First-principles data

1. C9H8BrNO2 [P-1]: r²SCAN+D4 (remark: doubtful) CBM effective mass 3.36 m_e
2. cotunnite-type CdF2, under biaxial strain of +2% in the (010) plane: DFT (PBEsol) cell volume per atom 12.3 Å^3/atom; vs experiment: unstrained CdF2 (Fm-3m): volume 13.03 Å³/atom (diffraction)